DFT results

CuAuI2 (P-4m2, no. 115); HSE06; calculated band gap: 1.49 eV
Ga4BAs5 (I-4m2, no. 119); BLYP+D3(BJ); calculated band gap: 0.46 eV
CsNaOsO4 (I-4, no. 82); DD-RSH-CAM; calculated band gap: 5.31 eV
CaZnSe2 (R-3m); HISS; calculated band gap: 2.94 eV
ε-FeSi-type nickel monosilicide, -2.4% uniaxial strain along [111]; HSEsol; calculated band gap: 0.00 eV [experiment: unstrained NiSi (Pnma): band gap = 0 eV (a metal, no gap)]
Li3LaBi2 (P-3m1, no. 164); PBEsol+SOC; calculated band gap: 0.00 eV
Mg2PN3 (Cmc21, no. 36), +0.5% uniaxial strain along [001]; LDA; calculated band gap: 3.59 eV [experiment: unstrained Mg2PN3 (Cmc21): band gap = 5.3 eV (powder, N K-edge X-ray emission and absorption spectroscopy)]
CsAuF6 (cesium hexafluoroaurate) (R-3, no. 148), -3% biaxial strain in the (10-10) plane; HSE06; calculated band gap: 4.47 eV
LaFeMnSi2 (F222, no. 22); PBEsol; calculated band gap: 0.00 eV
ordered Ga0.75Al0.25P0.25As0.75 (P3m1, no. 156); HSE06; calculated band gap: 1.63 eV
FeAl (iron monoaluminide) (Imma, no. 74); HSE06 (remark: doubtful: it relaxed to a cell whose proportions differ from the given one's by over 8%); calculated band gap: 0.00 eV [experiment: FeAl (Pm-3m): band gap = 0 eV (metallic, no gap)]
Al (P-62m); HISS; calculated band gap: 0.00 eV [experiment: Al (phase not stated): band gap = 0 eV (a metal, no gap)]